In experiments on GeS (Pnma), the smallest direct gap is 1.6 eV (single crystal, room-temperature absorption) and the band gap is 1.8 eV (300 K). Within GW (G0W0 from r2SCAN), alpha-GeS is found to have a calculated E$_{g}$ (direct) of 1.83 eV, a Z$_{VBM}$ of 0.76, a quasiparticle residue at the bottom of the conduction band of 0.79, a calculated E$_{g}$ (with SOC) of 1.83 eV and a calculated smallest direct gap including spin–orbit coupling (SOC) of 1.83 eV.
Within HSE, orthorhombic C$_{2}$H$_{7}$IN$_{6}$ in No. 33 is found to have a calculated E$_{g}$ (direct) of 4.11 eV, a calculated E$_{g}$ (with SOC) of 3.91 eV and a calculated smallest direct gap including spin–orbit coupling (SOC) of 3.91 eV.
SrN2I2 in C2/m was studied in r2SCAN+rVV10, where its calculated E$_{g}$ (direct) equals 5.01 eV and its calculated E$_{g}$ (with SOC) equals 4.26 eV.
Within HSE, TlCaYCl6 in P-31c is found to have a calculated E$_{g}$ (direct) of 5.53 eV, a calculated E$_{g}$ (with SOC) of 5.06 eV and a calculated smallest direct gap including spin–orbit coupling (SOC) of 5.08 eV.
Within HSE, EuBrCl2 in Pm is found to have a calculated E$_{g}$ (direct) of 1.06 eV.
Within HSE, tetragonal Cs$_{4}$Ge$_{3}$Br$_{10}$ in No. 139 is found to have a calculated E$_{g}$ (direct) of 1.26 eV and a calculated E$_{g}$ (with SOC) of 1.18 eV.
cubic ordered InAs$_{0.25}$P$_{0.75}$ in No. 215 was studied in GW (G0W0 from r2SCAN), where its calculated E$_{g}$ (direct) equals 1.14 eV, its Z$_{VBM}$ equals 0.76, its quasiparticle residue at the bottom of the conduction band equals 0.78, its calculated E$_{g}$ (with SOC) equals 1.09 eV and its calculated smallest direct gap including spin–orbit coupling (SOC) equals 1.09 eV.
LiTlZnTe2 in C2/m was studied in HSE, where its calculated E$_{g}$ (direct) equals 2.02 eV, its calculated E$_{g}$ (with SOC) equals 1.59 eV and its calculated smallest direct gap including spin–orbit coupling (SOC) equals 1.79 eV.
Within HSE, cubic Ba$_{2}$LaSbO$_{6}$ in No. 225 is found to have a calculated E$_{g}$ (direct) of 5.83 eV, a calculated E$_{g}$ (with SOC) of 5.82 eV and a calculated smallest direct gap including spin–orbit coupling (SOC) of 5.82 eV.
Within HSE, triclinic C$_{6}$H$_{10}$FNO$_{4}$ in No. 2 is found to have a calculated E$_{g}$ (direct) of 6.18 eV and a calculated E$_{g}$ (with SOC) of 6.16 eV.
When FeP4 (monoclinic, P21/c) is measured, the band gap is 0.32 eV (300 K, thermal gap, twice the resistivity activation energy, resistivity vs temperature). Within HSE, beta-FeP$_{4}$ is found to have a calculated E$_{g}$ (direct) of 1.85 eV and a calculated E$_{g}$ (with SOC) of 1.72 eV.
In the lab, CdSiAs2 (I-42d) shows a band gap of 1.55 eV (chalcopyrite, 298 K, direct). Within GW (G0W0 from r2SCAN), chalcopyrite CdSiAs$_{2}$ is found to have a calculated E$_{g}$ (direct) of 1.49 eV, a Z$_{VBM}$ of 0.77, a quasiparticle residue at the bottom of the conduction band of 0.78, a calculated E$_{g}$ (with SOC) of 1.45 eV and a calculated smallest direct gap including spin–orbit coupling (SOC) of 1.45 eV.
Within HSE, hexagonal BaCuP in No. 194 is found to have a calculated E$_{g}$ (direct) of 0.69 eV, a calculated E$_{g}$ (with SOC) of 0.29 eV and a calculated smallest direct gap including spin–orbit coupling (SOC) of 0.68 eV.
Within HSE, Ti3O(PO4)3 in P21/m is found to have a calculated E$_{g}$ (direct) of 1.93 eV.
tetragonal BaGeN$_{2}$ in No. 122 was studied in HSE, where its calculated E$_{g}$ (direct) equals 4.00 eV and its calculated E$_{g}$ (with SOC) equals 3.67 eV.
Within HSE, trigonal NaMgAlCl$_{6}$ in No. 163 is found to have a calculated E$_{g}$ (direct) of 6.55 eV and a calculated E$_{g}$ (with SOC) of 6.45 eV.
monoclinic Rb$_{2}$K$_{3}$IO$_{6}$ in No. 12 was studied in HSE, where its calculated E$_{g}$ (direct) equals 3.59 eV, its calculated E$_{g}$ (with SOC) equals 3.56 eV and its calculated smallest direct gap including spin–orbit coupling (SOC) equals 3.60 eV.
Zn2(O2)F4 in C2/m was studied in HSE, where its calculated E$_{g}$ (direct) equals 4.86 eV.
monoclinic BaGaSbS$_{4}$ in No. 11 was studied in HSE, where its calculated E$_{g}$ (direct) equals 3.10 eV, its calculated E$_{g}$ (with SOC) equals 3.03 eV and its calculated smallest direct gap including spin–orbit coupling (SOC) equals 3.06 eV.
Within HSE, trigonal LiInThCl$_{6}$ in No. 163 is found to have a calculated E$_{g}$ (direct) of 4.51 eV, a calculated E$_{g}$ (with SOC) of 4.26 eV and a calculated smallest direct gap including spin–orbit coupling (SOC) of 4.43 eV.
Within HSE, monoclinic VO(SeO$_{4}$) in No. 15 is found to have a calculated E$_{g}$ (direct) of 2.57 eV.
Within HSE, monoclinic RbBiCrI$_{6}$ in No. 5 is found to have a calculated E$_{g}$ (direct) of 2.57 eV and a calculated E$_{g}$ (with SOC) of 2.41 eV.
Within HSE, Ra2SbI in R-3m is found to have a calculated E$_{g}$ (direct) of 1.68 eV, a calculated E$_{g}$ (with SOC) of 1.49 eV and a calculated smallest direct gap including spin–orbit coupling (SOC) of 1.54 eV.
When InO(OH) (Pmn21) is measured, the optical gap is 3.7 eV (at an unstated temperature, by diffuse reflectance, on a powder). cubic InO(OH) in No. 198 was studied in HSE, where its calculated E$_{g}$ (direct) equals 3.37 eV and its calculated E$_{g}$ (with SOC) equals 3.35 eV.